First-principles data

formula	symmetry	system	method	average volume per atom [Å3/atom]	measured
Ni2CuIn4	I4/mmm	-	LDA	17	-
LaGaSi	C2/m	-	SG4	21	-
Zr2NbN3	Immm	-	r2SCAN+D3(BJ)	11	-
rock salt BaO	Fm-3m	+0.5% (110) biaxial strain	PBEsol	21	-
TiPt4Al	Cmmm	-	PBEsol	15	-
Sn4Ge3Pb2Si	R3m	-	PBEsol	31	-
CsO	Cmce	+1.5% uniaxial strain along [010]	LDA	24	unstrained CsO (Immm): volume 26.11 Å³/atom (diffraction)
LaGe2	R-3m	-	optPBE-vdW	26	-
RhAu	I41/amd	-	PET-OMat-S (machine-learned potential)	16	-
Nb2IrPt5	I4/mmm	ε_[100] = -3%, uniaxial	HSE12s	15	-
Al2S2IBr	P1	-	PET-OMat-S+D3(BJ) (machine-learned potential)	28	-
Cs2CoS2F	P-3m1	ε_[0001] = +0.75%, uniaxial	PBEsol	21	-